Calculated properties

crystal & space group & system & theory & remark & result & expt. \\
\hline
MgS (magnesium sulfide) & P42/mnm, no. 136 & - & DD-r2SCANH & - & calculated electronic band gap 5.6 eV & - \\
ZnHgCd4Te6 & P3m1, no. 156 & - & r2SCAN+SOC & - & formation energy per atom -0.5 eV per atom & - \\
Sc2CSb & P63/mmc, no. 194 & - & r2SCAN & - & lowest optical-branch frequency at the BZ center (negative for an imaginary mode) 60.91 1/cm & - \\
CsRb2P & Fm-3m & - & PBEsol & doubtful & static dielectric constant 28 & - \\
LaAcK2Te4 & P2/m, no. 10 & - & SOGGA & - & calculated electronic band gap 1.6 eV & - \\
PtWZr6 & I4/mmm, no. 139 & under an applied pressure of 3 GPa & PBEsol & - & volume 20 A^3/atom & - \\
TaB (tantalum monoboride) & Cmcm, no. 63 & +0.8% equibiaxial strain in (001) & r2SCAN & - & volume 11 A^3/atom & unstrained TaB (Cmcm): volume = 11.21 Å³/atom (diffraction) \\
LaSrO4 & Cm, no. 8 & +0.75% equibiaxial strain in (100) & TPSS & - & calculated electronic band gap 0.0 eV & - \\
BeZnSe2 & Pna21 & - & MACE-MPA-0 (machine-learned potential) & - & volume 21 A^3/atom & - \\
Rb3TeO3F3 & R3, no. 146 & - & PBEsol & - & G_VRH 13.50 GPa; E_VRH 35.52 GPa; elastic stiffness constant C11 54.89 GPa; elastic stiffness constant C12 28.57 GPa; elastic stiffness constant C13 24.11 GPa & - \\
B3PAsSb & P3m1, no. 156 & -2.25% equibiaxial strain in (0001) & PET-MAD-S 1.6 (machine-learned potential) & - & ΔE vs. the undeformed cell 16.80 meV/atom; average in-plane stress (tensile positive) -8.686 GPa & - \\
Nb2YK3O8 & P-3m1, no. 164 & - & SevenNet-l3i5 (machine-learned potential) & - & volume 19 A^3/atom & - \\